{"compound": "SrLa3Zn2", "space_group": "P4/mmm", "method": "r2SCAN", "K0 [GPa]": 30}
{"compound": "tetragonal MgMoO4", "space_group": "I4_1/amd, #141", "method": "r2SCAN shifted to the HSE06 gap", "direct optical absorption onset E_onset at 1 μm⁻¹ [eV]": 5.38, "calculated absorption edge offset above Eg [eV]": 0.19, "direct optical absorption onset E_onset at 10 μm⁻¹ [eV]": 5.59, "direct absorption coefficient at 589 nm [per μm]": 0.00, "theoretical maximum power conversion efficiency of a 0.5 μm thick solar cell from direct absorption [%]": 0.0}
{"compound": "CaScP", "space_group": "I4/mmm", "method": "r2SCAN", "CIELAB lightness L*": 57, "redness (a*)": 3, "CIE 1976 b* coordinate": -15, "colour coordinate C* (CIELAB)": 15}
{"compound": "orthorhombic BaCrPu2N4", "space_group": "Cmcm, #63", "method": "HSE06", "calculated energy gap for one spin direction [eV]": 2.60}
{"compound": "hexagonal Hf2Nb2Al3", "space_group": "P6/mmm, #191", "method": "r2SCAN", "shear modulus G [GPa]": 99.4, "elastic modulus (E) [GPa]": 242, "Poisson's ratio (μ)": 0.22, "ρ [g/cm³]": 8.32, "B [GPa]": 143, "universal anisotropy factor AU": 0.05}
{"compound": "monoclinic KTlBeBr4", "space_group": "P2_1/m, #11", "method": "HSE06", "calculated band gap [eV]": 5.16}
{"compound": "tetragonal Zr2TiPtN", "space_group": "P4/mmm, #123", "method": "r2SCAN", "4d-projected electron count per Zr site in the occupied bands": 2.9, "mean energy of the filled zirconium 4d states measured from the Fermi level [eV]": -2.49, "3d-projected electron count per Ti site in the occupied bands": 2.7, "mean energy of the filled titanium 3d states measured from the Fermi level [eV]": -1.84, "5d-projected electron count per Pt site in the occupied bands": 8.9, "mean energy of the filled platinum 5d states measured from the Fermi level [eV]": -3.46}
{"compound": "K2Sc2SnO6", "space_group": "C2/m", "method": "r2SCAN", "ΔEf [eV/atom]": -2.73}
{"compound": "monoclinic Sr2FeO4", "space_group": "P2_1/c, #14", "method": "r2SCAN+U", "highest spin moment in any atom-centred sphere [μB]": 3.01, "energy change from the most favourable altermagnetic order to the most favourable competing order [meV per magnetic atom]": -9.0, "experimental value": "Sr2FeO4 (I4/mmm): ordered moment = 3.5 μB (for Fe, the largest in a cycloid that falls to 1.9 μB, at 1.8 K, by neutron diffraction, on a powder)"}
{"compound": "Sn5SeS4", "space_group": "I4/mmm", "method": "r2SCAN+rVV10", "NN Sn–S separation [angstrom]": 2.85, "NN Sn–Se separation [angstrom]": 2.91}
{"compound": "Rb2Cu(SO4)2·6H2O", "space_group": "P21/c", "method": "r2SCAN", "hydrostatic pressure coefficient of the energy gap [meV/GPa]": -66.5, "calculated band gap volume deformation potential [eV]": 1.77, "calculated dE_g^dir/d ln V [eV]": 1.77, "B [GPa]": 26.6}
{"compound": "RaLu2F8", "space_group": "C2/m", "method": "r2SCAN", "electron DOS mass mde [mₑ]": 0.52, "effective DOS Nc (T = 300 K) [cm^-3]": 9.5e+18, "energy separation to the next conduction band [eV]": 0.99, "hole eff. mass [mₑ]": 5.6, "mdh* [mₑ]": 5.4, "VB effective density of states at 300 K [cm^-3]": 3.2e+20}